DFT results

r²SCAN predicts that Ta₃W₂NiSi₃ [Amm2] has an atomic volume of 14.7 Å³/atom.
optB86b-vdW predicts that K₂NbOBr₅ [Imm2] has a computed band gap of 0.80 eV.
Experimentally, PtO2 (P-3m1) has a band gap of 1.3 eV (film, optical). GW (G0W0 from HSE06) gives rutile PtO2 [P42/mnm] (start: HSE06) a computed band gap of 0.96 eV.
r2SCAN+rVV10 gives KTlO [R3m] a density ρ of 6.61 g/cm^3, a decomposition energy (negative if stable) of 38 meV per atom and an E_coh per atom of 3.13 eV per atom.
GGA-PBEsol gives Zr7Zn [P-6m2] a square-wire resistivity ρ (w = 8 nm, T = 300 K) of 149.4 μΩ·cm.
PBE, for the best-conducting or the mean polarisation predicts that Hf2Nb3 [I4/mmm] (wavelength: 633, thickness: 10) has a first plasmon energy Ep (best-conducting or mean polarisation) of 12.41 eV.
r²SCAN predicts that Zr₅Sn₄ [P6₃/mcm] has a ΔEf of -0.65 eV per atom.
HSE predicts that Rb₂CaCl₄ [I4/mmm] has a computed smallest direct band-gap energy Eg,dir of 6.39 eV.
r2SCAN+rVV10, from the optical spectrum predicts that PbNb₂CF₂ [P-3m1] has a Drude plasma frequency of 5.58 eV.
r2SCAN+rVV10 predicts that CaIn₅N₂ [R-3m] has a computed band gap of 0.00 eV.
r²SCAN predicts that TcPoS [F-43m] has a magnetic moment per atom of 0.00 Bohr magnetons per atom.
r2SCAN+rVV10 predicts that HgSb₂S₄ [C2/m] has a ΔEf of -0.18 eV per atom.